DFT results

Compound  Symmetry  Case  lab value  Method  Remark  Result
Be2H3BO5  P1  neutral H vacancy (site 1 of 3), 33-atom cell  -  rVV10  -  calculated widest DOS gap near the Fermi level E_F 4.402 eV; calculated highest occupied to lowest unoccupied eigenvalue gap 0.702 eV
AlF3  Pm-3m  point defect Ge_Al, 1 in 16  undoped AlF3 (R-3c): band gap = 11.0 eV (approximate value)  vdW-DF-cx  -  calculated widest DOS gap near the Fermi level E_F 4.163 eV; calculated highest occupied to lowest unoccupied eigenvalue gap 0.521 eV
LiMnPO4  Cmcm  neutral point defect V_O (3-fold site), 28-atom cell  -  HSE06 hybrid DFT  not the ground state  calculated widest DOS gap near the Fermi level E_F 4.333 eV; calculated highest occupied to lowest unoccupied eigenvalue gap 4.333 eV; net spin magnetization integrated over the cell 20 μ_B; max. atomic spin moment m_s 4.437 μ_B
ZnGaAsS  R3m  point defect In_Ga, 1 in 13  -  DD-RSH-CAM  -  calculated widest DOS gap near the Fermi level E_F 2.108 eV; calculated highest occupied to lowest unoccupied eigenvalue gap 2.108 eV
Al2PAs  P1  neutral H interstitial, 32-atom cell  -  DD-RSH-CAM  -  calculated widest DOS gap near the Fermi level E_F 1.236 eV; calculated highest occupied to lowest unoccupied eigenvalue gap 0.000 eV
Mg3Ga2SnO8  Cm  -  -  HSE06 hybrid DFT  -  calculated widest DOS gap near the Fermi level E_F 4.096 eV; calculated highest occupied to lowest unoccupied eigenvalue gap 4.096 eV
MgCd2SeTe2  P3m1  -  -  r²SCAN+D3(BJ)  -  calculated widest DOS gap near the Fermi level E_F 1.062 eV; calculated highest occupied to lowest unoccupied eigenvalue gap 1.062 eV
LaLuNb2O8  P2  neutral Li interstitial, 24-atom cell  -  HSE06 hybrid DFT  -  calculated widest DOS gap near the Fermi level E_F 4.411 eV; calculated highest occupied to lowest unoccupied eigenvalue gap 0.000 eV; net spin magnetization integrated over the cell 1 μ_B; max. atomic spin moment m_s 0.219 μ_B
ordered Rb0.5K0.5AgTe  P-3m1  point defect Mn_Ag, 1 in 8  -  HSE06 hybrid DFT  doubtful: the moment doesn't fit the electron count, so bands are partly filled on this k-mesh  calculated widest DOS gap near the Fermi level E_F 0.955 eV; calculated highest occupied to lowest unoccupied eigenvalue gap 0.000 eV; net spin magnetization integrated over the cell 4.251 μ_B; max. atomic spin moment m_s 4.075 μ_B
pyrite-type MgO2  -  -  MgO2 (Pa-3): optical gap = 4.41 eV (nanostructure, UV-Vis absorption)  TASK  -  calculated widest DOS gap near the Fermi level E_F 5.569 eV; calculated highest occupied to lowest unoccupied eigenvalue gap 5.569 eV
K2H2AlOF5  Cmcm  point defect Co_Al, 1 in 4  -  DD-PBE0  -  calculated widest DOS gap near the Fermi level E_F 9.025 eV; calculated highest occupied to lowest unoccupied eigenvalue gap 9.025 eV; net spin magnetization integrated over the cell 4 μ_B; max. atomic spin moment m_s 3.466 μ_B
ordered Mg0.5Zn0.5SnAs2  I-4  point defect Bi_Mg, 1 in 5  -  HSE06 hybrid DFT  -  calculated widest DOS gap near the Fermi level E_F 0.557 eV; calculated highest occupied to lowest unoccupied eigenvalue gap 0.000 eV
In2Al5As4Sb3  Cm  neutral point defect As_Al (site 4 of 5), 42-atom cell  -  HSE06 hybrid DFT  -  calculated widest DOS gap near the Fermi level E_F 0.408 eV; calculated highest occupied to lowest unoccupied eigenvalue gap 0.408 eV; net spin magnetization integrated over the cell 0.000 μ_B; max. atomic spin moment m_s 0.001 μ_B
brownmillerite Ca2Al2O5  -  point defect Gd_Ca, 1 in 8  -  r2SCAN meta-GGA  -  calculated widest DOS gap near the Fermi level E_F 3.420 eV; calculated highest occupied to lowest unoccupied eigenvalue gap 0.302 eV
AgAlSSe  I212121  point defect Ga_Al, 1 in 8  -  DFT (PBEsol)  -  calculated widest DOS gap near the Fermi level E_F 1.351 eV; calculated highest occupied to lowest unoccupied eigenvalue gap 1.351 eV
Hg3HfS2Cl6  P21/c  point defect Br_Cl (site 2 of 3), 1 in 24  -  DD-RSH-CAM  -  calculated widest DOS gap near the Fermi level E_F 5.135 eV; calculated highest occupied to lowest unoccupied eigenvalue gap 5.135 eV
MgCdZnTe3  Imm2  point defect Cl_Te (next to 2 Mg and 2 Zn), 1 in 15  -  HSE06 hybrid DFT  -  calculated widest DOS gap near the Fermi level E_F 2.162 eV; calculated highest occupied to lowest unoccupied eigenvalue gap 0.000 eV
wolframite-type ScNbO4  -  vanadium substituting for scandium, 1 in 4  undoped ScNbO4 (monoclinic wolframite-type, P2/c): band gap = 4.8 eV (powder, UV-vis diffuse reflectance)  DFT (PBEsol)  doubtful  calculated widest DOS gap near the Fermi level E_F 2.355 eV
ordered Ge0.5Si0.5O2  Pmmm  point defect S_O (next to 3 Ge), 1 in 32  -  GW (G₀W₀@r²SCAN)  -  calculated widest DOS gap near the Fermi level E_F 5.177 eV; calculated highest occupied to lowest unoccupied eigenvalue gap 5.177 eV
Na2LiTlCl6  R3  neutral Li-on-Tl antisite, 40-atom cell  -  DFT-LDA  -  calculated widest DOS gap near the Fermi level E_F 3.300 eV; calculated highest occupied to lowest unoccupied eigenvalue gap 1.032 eV
Ga3AlB4N8  P3m1  Si substituting for B (site 2 of 4), 8.33% Si  -  revTPSS  doubtful: the moment doesn't fit the electron count, so bands are partly filled on this k-mesh  calculated widest DOS gap near the Fermi level E_F 2.662 eV; calculated highest occupied to lowest unoccupied eigenvalue gap 0.000 eV
Mg3Zn4S2Se5  R3m  neutral point defect V_Zn (site 3 of 4), 42-atom cell  -  DFT (PBEsol)  doubtful: the moment doesn't fit the electron count, so bands are partly filled on this k-mesh  calculated widest DOS gap near the Fermi level E_F 1.346 eV; calculated highest occupied to lowest unoccupied eigenvalue gap 0.000 eV
zircon-type LaVO4  -  point defect K_La, 1 in 6  undoped LaVO4 (monoclinic monazite, P21/c): band gap = 3.4 eV (powder, 300 K, diffuse reflectance)  r2SCAN meta-GGA  -  calculated widest DOS gap near the Fermi level E_F 3.232 eV; calculated highest occupied to lowest unoccupied eigenvalue gap 0.000 eV
ZnAu2F8  P21/c  point defect Ga_Zn, 1 in 4  -  DFT (PBEsol)  -  calculated widest DOS gap near the Fermi level E_F 1.508 eV; calculated highest occupied to lowest unoccupied eigenvalue gap 0.000 eV
In2S3  P-1  Bi substituting for S (site 1 of 3), 1 in 18  undoped In2S3 (β, I41/amd): band gap = 2.0 eV  BLYP  -  calculated widest DOS gap near the Fermi level E_F 0.226 eV; calculated highest occupied to lowest unoccupied eigenvalue gap 0.000 eV
YSc4InN6  P3m1  -  -  RS-DDH  -  calculated widest DOS gap near the Fermi level E_F 1.191 eV; calculated highest occupied to lowest unoccupied eigenvalue gap 1.191 eV
CaGeO3 wollastonite  P-1  -  -  r²SCAN+D3(BJ)-ATM  -  calculated widest DOS gap near the Fermi level E_F 4.275 eV; calculated highest occupied to lowest unoccupied eigenvalue gap 4.275 eV
InGaAl4Sb6  Pm  -  -  DFT (PBEsol)  -  calculated widest DOS gap near the Fermi level E_F 0.620 eV; calculated highest occupied to lowest unoccupied eigenvalue gap 0.620 eV
ordered Sc0.5Al0.5N  P2/m  -  -  WC  -  calculated widest DOS gap near the Fermi level E_F 0.693 eV; calculated highest occupied to lowest unoccupied eigenvalue gap 0.693 eV
Sn2Ge3Si7  Pm  -  -  HSE06 hybrid DFT  -  calculated widest DOS gap near the Fermi level E_F 0.911 eV; calculated highest occupied to lowest unoccupied eigenvalue gap 0.911 eV
wolframite-type NiMoO4  P2/c  Hf substituting for Ni, 1 in 4  undoped NiMoO4 (P2/c): band gap = 1.7 eV (polycrystal, 295 K, optical reflectance edge)  r²SCAN+rVV10  not the ground state  calculated widest DOS gap near the Fermi level E_F 0.943 eV; calculated highest occupied to lowest unoccupied eigenvalue gap 0.000 eV
PdF4  I41md  point defect Ir_Pd, 1 in 8  -  HSE06 hybrid DFT  -  calculated widest DOS gap near the Fermi level E_F 1.527 eV; calculated highest occupied to lowest unoccupied eigenvalue gap 1.527 eV; net spin magnetization integrated over the cell 1 μ_B; max. atomic spin moment m_s 0.591 μ_B